First-principles data

## GeSe2 (Fdd2)
G0W0 with spin-orbit coupling results
computed electronic band gap: 2.89 eV
expt.: GeSe2 (amorphous): optical gap = 2.24 eV (298 K, approximate)

## KCuSc2S4 (Cmcm)
HSE06 hybrid DFT results
computed electronic band gap: 1.66 eV

## CdZnS2 (cadmium zinc sulfide) (#115)
HSE06 hybrid DFT results
computed electronic band gap: 2.52 eV

## Ag2SnSeS2 (Cmc21)
HSE06 hybrid DFT results
computed electronic band gap: 1.04 eV

## Y2S3 (yttrium sulfide) (#62)
r²SCAN+rVV10 results
computed electronic band gap: 1.06 eV
expt.: Y2S3 (monoclinic, P21/m): band gap = 2.58 eV

## SnCdAg2Se2S2 (#10)
r²SCAN+rVV10 results
computed electronic band gap: 0.00 eV

## BeSe (beryllium selenide) (#186)
HSE06+D3 results
computed electronic band gap: 3.95 eV
expt.: BeSe (adamantine, F-43m): band gap = 4.3 eV (300 K)

## La4W5ReO24 (lanthanum tungsten rhenium oxide) (#1), NSP calculation
HSE06 hybrid DFT results
computed electronic band gap: 0.30 eV

## BeK2SiS4 (#13)
HSE06 hybrid DFT results
computed electronic band gap: 4.11 eV

## forsterite (Mg2SiO4) (#62)
HSE06 hybrid DFT results
computed electronic band gap: 6.78 eV
expt.: band gap = 8.7 eV (forsterite, 300 K, normal-incidence specular reflectance)

## HgCd3Te4 (mercury cadmium telluride) (#215)
G0W0 with spin-orbit coupling results
computed electronic band gap: 0.97 eV
expt.: Cd0.75Hg0.25Te (alloy, F-43m): optical gap = 1.15 eV (film, electrodeposited as x = 0.72, annealed at 300 C with Hg loss, optical absorption)

## rock-salt ScN (#225)
HSE06 hybrid DFT results
computed electronic band gap: 0.92 eV
expt.: band gap = 0.9 eV

## RhIrB2 (rhodium iridium boride) (#51)
r2SCAN meta-GGA results
computed electronic band gap: 0.00 eV

## Sn4Cu6Si6P12S (#217)
HSE06 hybrid DFT results
computed electronic band gap: 1.18 eV

## CeGaO3 (cerium gallium oxide) (#62)
HSE06 hybrid DFT results
computed electronic band gap: 3.38 eV

## BaHg3ZnTe5 (barium mercury zinc telluride) (#19)
HSE06 hybrid DFT results
computed electronic band gap: 0.85 eV

## SrO (P63/mmc)
HSE06 hybrid DFT results
computed electronic band gap: 4.72 eV
expt.: SrO (NaCl type, Fm-3m): band gap = 6.0 eV (approximate)

## intermetallic Ag2Au (#63)
r²SCAN+D4 results
computed electronic band gap: 0.00 eV

## Ge11Si5O32 (Cmmm)
evGW0 results
computed electronic band gap: 5.87 eV

## Mg4ZnS5 (magnesium zinc sulfide) (#4), start: r²SCAN
GW (G0W0@r²SCAN) results
computed electronic band gap: 5.19 eV

## BaLuGaTaN3 (Cmcm)
r2SCAN meta-GGA results
computed electronic band gap: 0.00 eV

## Zn2Ca5Sr2As2Se6 (#164)
G0W0 with spin-orbit coupling results
computed electronic band gap: 1.71 eV

## Tl2S (thallium sulfide) (#194)
HSE06+D3 results
computed electronic band gap: 0.00 eV
expt.: Tl2S (R-3): band gap = 1.0 eV (approximate)

## KAlO2 (potassium aluminum oxide) (#166)
r2SCAN meta-GGA results
computed electronic band gap: 5.28 eV

## Sr2SiO4 (#62)
HSE06 hybrid DFT results
computed electronic band gap: 5.22 eV

## AlCd2LiSiP4 (#5)
HSE06 hybrid DFT results
computed electronic band gap: 2.05 eV

## InAl4N5 (indium aluminum nitride) (#36)
HSE06 hybrid DFT results
computed electronic band gap: 4.17 eV
expt.: Al0.8In0.2N (alloy, P63mc): band gap = 4.44 eV (film, in the basal plane, 300 K, spectroscopic ellipsometry)

## Mg2ZnO3 (Pnma)
HSE06 hybrid DFT results
computed electronic band gap: 4.46 eV

## Mg2CoN2 (magnesium cobalt nitride) (#67)
HSE06 hybrid DFT results
computed electronic band gap: 1.81 eV

## BiGeSe2I (R3m)
HSE06 hybrid DFT results
computed electronic band gap: 1.60 eV

## Y10HfN12 (yttrium hafnium nitride) (#8)
r2SCAN meta-GGA results
computed electronic band gap: 0.21 eV

## ScLaSeS2 (#62)
HSE06 hybrid DFT results
computed electronic band gap: 2.54 eV